Q: What does r²SCAN give for a N-on-S substitution (N$_{\mathrm{S}}$) in Pd$_{3}$CaS$_{4}$ in Pm-3n, No. 223 (1 out of 16)?
A: The M$_{tot}$ per cell is 1 μ_B and the largest atomic spin magnetic moment is 0.610 μ_B.

Q: What does PET-OMat-S (machine-learned potential) give for LaUW2B8 in Amm2?
A: The bulk modulus is 220 GPa.

Q: What does SevenNet-l3i5 (machine-learned potential) give for Co2NiGa in P4/mmm (remark: doubtful: the cell and its end members may not have kept one structure)?
A: The energy of mixing ΔE$_{mix}$ (reference states: Co$_{3}$Ga and Ni$_{3}$Ga, both in space group Pm-3m) is -0.596 meV per atom.

Q: What does optB88-vdW give for A15 SnTa$_{3}$?
A: The ΔE$_{f}$ is 0.00 eV atom⁻¹.

Q: What does GGA-PBEsol give for Pb4CdSeS2Te2 in C2/m (remark: doubtful)?
A: The conduction-band effective mass is 0.19 mₑ.

Task: estimate the r²SCAN result for MnUBa$_{2}$S$_{4}$O$_{2}$ in I4/mmm, No. 139 (remark: doubtful: the cell and its end members may not have kept one structure).
Answer: energy of mixing ΔE$_{mix}$ (reference states: Ba$_{2}$UMnO$_{6}$ and Ba$_{2}$UMnS$_{6}$, both in space group Fm-3m) -68.57 meV per atom

Task: estimate the GGA-PBEsol result for a neutral La vacancy (V$_{\mathrm{La}}$) in Pt$_{3}$MnLa$_{2}$As$_{4}$ in P-4m2, No. 115 (30-atom host supercell, chemical potentials taken from the elemental phases) (remark: not the ground state).
Answer: energy of formation 3.94 eV

Q: What does GGA-PBEsol give for a Co-on-Pd substitution (Co$_{\mathrm{Pd}}$) in Ag$_{7}$Pd$_{2}$Ca$_{3}$ in R-3m, No. 166 (Co doping level: 16.7%)?
A: The density of states N(E) averaged over approximately E$_{F}$ ± 0.4 eV is 0.492 states/eV per atom, the degree of spin polarisation around E$_{F}$ is -18.07 %, the M$_{tot}$ per cell is 1.536 μ_B and the largest atomic spin magnetic moment is 1.655 μ_B.

Task: estimate the DFT-LDA result for a (010)-oriented film of Sn$_{2}$Al$_{2}$GaRhSc$_{3}$ (approximately 12 Å in thickness, {10-10}-oriented with respect to the parent hexagonal axes).
Answer: density of states N(E) averaged over approximately E$_{F}$ ± 0.2 eV 0.525 states/eV per atom

Q: What does r²SCAN give for Ti2CrCN2 in Immm?
A: The V/N is 9.5 Å3/atom.

Task: estimate the HSEsol result for CsRbNaAs in P63mc (remark: doubtful).
Answer: m$_{h}$* (harmonic average over directions) 0.989 mₑ

Task: estimate the r²SCAN result for SnAgDy in P6$_{3}$mc, No. 186.
Answer: total magnetic moment per atom 1.62 μB per atom

Task: estimate the r2SCAN+D3(BJ)-ATM result for TiS in I4$_{1}$md, No. 109.
Answer: V/N 14.6 Å3/atom
When TiS (R-3m) is measured, the volume is 14.86 Å³/atom (diffraction).

Task: estimate the rVV10 result for neutral Te on the Bi site (Te$_{\mathrm{Bi}}$) (site 1 of 2) in Bi$_{4}$InTe$_{7}$ in P-3m1, No. 164 (calculated in a cell of 36 atoms) (remark: doubtful: the average over energy may be far from the value at the Fermi level itself, and can even change the other way).
Answer: density of states N(E) averaged over approximately E$_{F}$ ± 0.4 eV 0.267 states/eV per atom

Q: What does HSE give for the (001) face of CdTl$_{2}$GeS$_{4}$ in I-42m, No. 121 (slab thickness = 6.5 Å)?
A: The calculated minimum direct band gap is 0.810 eV.

Task: estimate the r²SCAN result for the (100) face of Cu$_{2}$Y$_{2}$O$_{5}$ in C2/m, No. 12 (slab thickness = 11.5 Å).
Answer: average nearest-neighbour interatomic distance 1.970 Å, slab thickness between the outermost nuclei 9.896 Å and shortest interatomic distance 1.865 Å

Task: estimate the rVV10 result for WTaSSe$_{3}$ in Cm, No. 8.
Answer: lattice parameter along the a axis 26.49 Å, length of lattice vector b 3.390 Å and lattice parameter c 5.879 Å

Q: What does GGA-PBEsol give for the (001) face of Ru$_{2}$GdB$_{2}$ in Fddd, No. 70 (slab thickness = 7.3 Å)?
A: The average nearest-neighbour interatomic distance is 2.144 Å, the slab thickness between the outermost nuclei is 6.651 Å and the shortest interatomic distance is 1.935 Å.

Q: What does r²SCAN give for neutral Cu on the Ti site (Cu$_{\mathrm{Ti}}$) (14-fold site) in AlInCu$_{2}$Ni$_{2}$Ti$_{2}$ in P-4m2, No. 115 (calculated in a cell of 32 atoms)?
A: The density of states N(E) averaged over approximately E$_{F}$ ± 0.4 eV is 0.487 states/eV per atom.

Task: estimate the HSE result for TaZr$_{5}$AsN$_{5}$ in P1, No. 1 (mid pair) (remark: doubtful: it includes the strain energy of another functional's geometry).
Answer: pair interaction energy E$_{int}$ (negative values indicate attraction) -1.232 eV

Task: estimate the r2SCAN+D3(BJ) result for Nb3Ge2 in P4/mbm.
Answer: V/N 16.5 Å3/atom

Q: What does r2SCAN+D3(BJ) give for a vanadium-on-Hf substitution (site 1 of 2) in SnHf$_{3}$S$_{8}$ in P2/m, No. 10 (1 out of 6)?
A: The calculated largest E$_{g}$ near the Fermi energy is 0.302 eV and the calculated energy gap between occupied and unoccupied states is 0.302 eV.

Q: What does r2SCAN+SOC give for the (001) face of Al$_{4}$CuPt in C2/m, No. 12 (slab thickness = 21.1 Å)?
A: The calculated E$_{g}$ is 0.00 eV.

Q: What does r²SCAN give for a neutral Cu-on-As antisite in CaCuAs in I41md (30-atom cell)?
A: The density of states N(E) averaged over approximately E$_{F}$ ± 0.4 eV is 0.293 states/eV per atom.

Q: What does HSE give for an Au-on-Zn substitution (Au$_{\mathrm{Zn}}$) (site 5 of 5) in Zn$_{5}$CdSe$_{4}$Te$_{2}$ in Cm, No. 8 (1 out of 15)?
A: The calculated largest E$_{g}$ near the Fermi energy is 1.343 eV and the calculated energy gap between occupied and unoccupied states is 0.000 eV.

Task: estimate the HSE result for the (001) surface of SiSn in Fmmm (21.9 Å film, hydrogen-capped).
Answer: ionization potential (IP) 4.19 eV

Q: What does GAM give for the (11-20) face of MAX-phase V$_{2}$CGe (slab thickness = 7.4 Å) (remark: doubtful: it includes the strain energy of another functional's geometry)?
A: The γ$_{surf}$ is 2.56 J/m².

Q: What does PET-OMat-S (machine-learned potential) give for the (110) surface of YbVO4 in I41/amd (9.9 Å film)?
A: The γ$_{surf}$ is 0.76 J/m².

Task: estimate the LDA+SOC result for MgLa2Y in I-4m2.
Answer: density of states N(E) averaged over approximately E$_{F}$ ± 0.2 eV 1.555 states/eV per atom and avg. Fermi velocity v$_{F}$ 2.490 10⁵ m/s

Q: What does DFT-LDA give for a neutral Ge vacancy (V$_{\mathrm{Ge}}$) (site 3 of 4) in Sn$_{5}$Ge$_{4}$Si$_{7}$ in Pm, No. 6 (32-atom host supercell, chemical potentials taken from the elemental phases) (remark: doubtful: it includes the strain energy of another functional's geometry)?
A: The energy of formation is 0.79 eV.

Q: What does GGA-PBEsol give for Sb substituting for Si in FeSi in Pm-3m (1 in 16)?
A: The density of states N(E) averaged over approximately E$_{F}$ ± 0.4 eV is 0.661 states/eV per atom.

Task: estimate the DFT-LDA result for CdMgSSe in Pmn2$_{1}$, No. 31 (remark: doubtful: it includes the strain energy of another functional's geometry).
Answer: ΔE$_{f}$ -0.99 eV atom⁻¹